Computed values

[r2SCAN] Zr3MnO (Pm-3m): cell parameter a = 4.449 Å, mass density = 6.500 g/cm3, average nearest-neighbour interatomic distance = 2.409 Å
[HSE06] Rb3Al2GaBi3H3 (R3), +3% [1-100] uniaxial strain: cell parameter a = 7.975 Å, lattice parameter c = 19.11 Å, mass density = 4.880 g/cm3, average nearest-neighbour interatomic distance = 2.216 Å, mean lateral strain ε_lat = -0.858 %
[r2SCAN] TaRh3 (R-3m): cell parameter a = 5.463 Å, lattice parameter c = 6.695 Å, mass density = 14.10 g/cm3, average nearest-neighbour interatomic distance = 2.731 Å, average distance from Ta to its 12 nearest neighbors = 2.732 Å
[HSE06] Cu6SnWSe4S4 (Imm2), +0.8% (010) biaxial strain: cell parameter a = 7.922 Å, lattice constant b = 7.850 Å, lattice parameter c = 11.24 Å, mass density = 5.361 g/cm3, average nearest-neighbour interatomic distance = 2.342 Å, minimum distance from W to its nearest neighbors = 2.241 Å
[r2SCAN] HgP2 (Pna2_1), +0.75% [001] uniaxial strain: cell parameter a = 9.850 Å, lattice constant b = 5.430 Å, lattice parameter c = 5.191 Å, mass density = 6.282 g/cm3, average nearest-neighbour interatomic distance = 2.288 Å, minimum distance from P to its nearest neighbors = 2.177 Å
[r2SCAN] ZrRhPdAu (Pmmm): cell parameter a = 3.827 Å, lattice constant b = 4.020 Å, lattice parameter c = 4.233 Å, mass density = 12.69 g/cm3, average nearest-neighbour interatomic distance = 2.775 Å
[r²SCAN+D3(BJ)] TiZrS2Se2 (P-3m1), under an applied pressure of 6 GPa: cell parameter a = 3.516 Å, lattice parameter c = 11.13 Å, mass density = 5.032 g/cm3, average nearest-neighbour interatomic distance = 2.521 Å, mean Zr-site bond distance (CN = 6) = 2.520 Å
[r2SCAN] SnPb3STeSe2 (Pmm2), -1% uniaxial strain along [100]: cell parameter a = 4.319 Å, lattice constant b = 8.767 Å, lattice parameter c = 6.328 Å, mass density = 7.332 g/cm3, average nearest-neighbour interatomic distance = 2.928 Å, minimum distance from Se to its nearest neighbors = 2.995 Å
[r2SCAN] RuNi2Cu (P-6m2), +0.5% (11-20) biaxial strain: cell parameter a = 2.582 Å, lattice parameter c = 8.149 Å, mass density = 9.998 g/cm3, average nearest-neighbour interatomic distance = 2.518 Å, minimum distance from Ru to its nearest neighbors = 2.527 Å, maximum distance from Ru to its first-shell neighbors = 2.582 Å
[HSE06] Rb4HClBr2 (P2/m), -1% [001] uniaxial strain: cell parameter a = 8.226 Å, lattice constant b = 4.749 Å, lattice parameter c = 8.153 Å, mass density = 2.972 g/cm3, average nearest-neighbour interatomic distance = 3.280 Å, minimum distance from Cl to its nearest neighbors = 3.294 Å
[r2SCAN] Cu2PS4 (I-42m), +2.4% (001) biaxial strain: cell parameter a = 5.607 Å, lattice parameter c = 8.734 Å, mass density = 3.462 g/cm3, average nearest-neighbour interatomic distance = 2.121 Å, minimum distance from S to its nearest neighbors = 2.057 Å, maximum distance from S to its first-shell neighbors = 2.283 Å
[r2SCAN] Zn2GeSiAs4 (I-4): cell parameter a = 5.640 Å, lattice parameter c = 11.06 Å, mass density = 5.014 g/cm3, average nearest-neighbour interatomic distance = 2.397 Å
[r2SCAN] ordered Ga0.25In0.75As (P-3m1): cell parameter a = 3.915 Å, lattice parameter c = 13.39 Å, mass density = 6.667 g/cm3, average nearest-neighbour interatomic distance = 2.791 Å, minimum distance from In to its nearest neighbors = 2.838 Å, maximum distance from In to its first-shell neighbors = 2.865 Å
[r2SCAN] CaZrN2 (R-3m): cell parameter a = 3.314 Å, lattice parameter c = 16.82 Å, mass density = 4.961 g/cm3, average nearest-neighbour interatomic distance = 2.318 Å, minimum distance from N to its nearest neighbors = 2.259 Å, maximum distance from N to its first-shell neighbors = 2.495 Å
[PBEsol] CeAgGe (P6_3mc): cell parameter a = 4.504 Å, lattice parameter c = 7.365 Å, mass density = 8.229 g/cm3, average nearest-neighbour interatomic distance = 2.776 Å; vs measured: a = 4.544, c = 7.711 Å (diffraction)
[PBEsol] Y2ZnIn (I4/mmm): cell parameter a = 5.123 Å, lattice parameter c = 7.263 Å, mass density = 6.238 g/cm3, average nearest-neighbour interatomic distance = 3.140 Å, average distance from Y to its 8 nearest neighbors = 3.140 Å
[r²SCAN+D3(BJ)] 3R-TaSe2, under an applied pressure of 4 GPa: cell parameter a = 3.401 Å, lattice parameter c = 18.41 Å, mass density = 9.152 g/cm3, average nearest-neighbour interatomic distance = 2.571 Å, minimum distance from Se to its nearest neighbors = 2.570 Å, maximum distance from Se to its first-shell neighbors = 2.575 Å; vs measured: TaSe2 (3R, R3m) at ambient pressure: a = 3.437 Å, density = 8.6 g/cm³
[r2SCAN] Zn2SnTe2Se2 (P2), under an applied pressure of 4 GPa: cell parameter a = 5.728 Å, lattice constant b = 5.642 Å, lattice parameter c = 5.754 Å, mass density = 5.919 g/cm3, average nearest-neighbour interatomic distance = 2.496 Å, minimum distance from Se to its nearest neighbors = 2.436 Å
[r2SCAN] NbRu2Al (Fm-3m), +0.5% uniaxial strain along [111]: cell parameter a = 6.159 Å, mass density = 9.156 g/cm3, average nearest-neighbour interatomic distance = 2.663 Å, minimum distance from Al to its nearest neighbors = 2.663 Å, maximum distance from Al to its first-shell neighbors = 2.679 Å, mean lateral strain ε_lat = -0.138 %; vs measured: unstrained NbRu2Al (Fm-3m): a = 6.15 Å (295 K, powder X-ray diffraction)
[r2SCAN] Ba3SiO (Imma): cell parameter a = 7.564 Å, lattice constant b = 10.78 Å, lattice parameter c = 7.573 Å, mass density = 4.908 g/cm3, average nearest-neighbour interatomic distance = 2.834 Å, minimum distance from O to its nearest neighbors = 2.712 Å
[HSE06+D3] Sb2S2Se (R-3m): cell parameter a = 3.915 Å, lattice parameter c = 28.66 Å, mass density = 5.063 g/cm3, average nearest-neighbour interatomic distance = 2.714 Å
[r2SCAN] K3P (P6_3/mmc): cell parameter a = 5.676 Å, lattice parameter c = 10.04 Å, mass density = 1.758 g/cm3, average nearest-neighbour interatomic distance = 3.299 Å, minimum distance from K to its nearest neighbors = 3.277 Å, maximum distance from K to its first-shell neighbors = 3.691 Å; vs measured: a = 5.691, c = 10.05 Å (Na3As type)
[r2SCAN] Ca5Ga (P4/mmm): cell parameter a = 3.765 Å, lattice parameter c = 15.39 Å, mass density = 2.056 g/cm3, average nearest-neighbour interatomic distance = 3.476 Å
[r²SCAN+D3(BJ)] BiSb3S4Te2 (Cm), -1% [010] uniaxial strain: cell parameter a = 19.35 Å, lattice constant b = 4.010 Å, lattice parameter c = 7.116 Å, mass density = 5.799 g/cm3, average nearest-neighbour interatomic distance = 2.752 Å, minimum distance from Bi to its nearest neighbors = 2.799 Å
[HSE06] Ga4P3Sb (I-42m): cell parameter a = 5.633 Å, lattice parameter c = 11.23 Å, mass density = 4.599 g/cm3, average nearest-neighbour interatomic distance = 2.404 Å, average distance from P to its 4 nearest neighbors = 2.390 Å
[r²SCAN+D3(BJ)] CuC2NH2Br (P-1): cell parameter a = 3.785 Å, lattice constant b = 6.898 Å, lattice parameter c = 7.728 Å, mass density = 3.279 g/cm3, average nearest-neighbour interatomic distance = 1.446 Å, minimum distance from H to its nearest neighbors = 1.083 Å; vs measured: a = 3.901, b = 6.928, c = 7.731 Å (120 K, X-ray diffraction, on the paper's own axes)
[r2SCAN] tetragonal scheelite BiVO4 (I4_1/a): cell parameter a = 5.121 Å, lattice parameter c = 11.62 Å, mass density = 7.059 g/cm3, average nearest-neighbour interatomic distance = 1.841 Å, minimum distance from O to its nearest neighbors = 1.723 Å, maximum distance from O to its first-shell neighbors = 1.723 Å; vs measured: a = 5.147, c = 11.722 Å (tetragonal scheelite type); BiVO4 (pucherite, Pbcn): density = 6.57 g/cm³
[r2SCAN] Sc2Pd2Zn (C2/m): cell parameter a = 6.973 Å, lattice constant b = 7.646 Å, lattice parameter c = 4.248 Å, mass density = 6.802 g/cm3, average nearest-neighbour interatomic distance = 2.631 Å, average distance from Pd to its 10 nearest neighbors = 2.783 Å
[r2SCAN] ordered Mg0.75Zn0.25O (Pmm2), under an applied pressure of 16 GPa: cell parameter a = 3.388 Å, lattice constant b = 4.097 Å, lattice parameter c = 5.814 Å, mass density = 4.162 g/cm3, average nearest-neighbour interatomic distance = 1.942 Å, minimum distance from Mg to its nearest neighbors = 1.930 Å
[r²SCAN+D3(BJ)] Zr2SnPtSe8 (P3m1), +3% (0001) biaxial strain: cell parameter a = 3.887 Å, lattice parameter c = 23.31 Å, mass density = 6.141 g/cm3, average nearest-neighbour interatomic distance = 2.676 Å, minimum distance from Se to its nearest neighbors = 2.551 Å, maximum distance from Se to its first-shell neighbors = 2.731 Å
[r2SCAN] LiNbO3-type ZnTiO3 (R3c), +3% biaxial strain in the (0001) plane: cell parameter a = 5.235 Å, lattice parameter c = 13.41 Å, mass density = 5.048 g/cm3, average nearest-neighbour interatomic distance = 1.909 Å, minimum distance from Ti to its nearest neighbors = 1.874 Å, maximum distance from Ti to its first-shell neighbors = 1.874 Å; vs measured: unstrained ZnTiO3 (LiNbO3 type, R3c): a = 5.095, c = 13.718 Å; unstrained ZnTiO3 (R-3): density = 5.16 g/cm³
[PBEsol] ZnSe (R3m): cell parameter a = 3.981 Å, lattice parameter c = 58.63 Å, mass density = 5.362 g/cm3, average nearest-neighbour interatomic distance = 2.439 Å; vs measured: ZnSe (F-43m): density = 5.26 g/cm³ (300 K)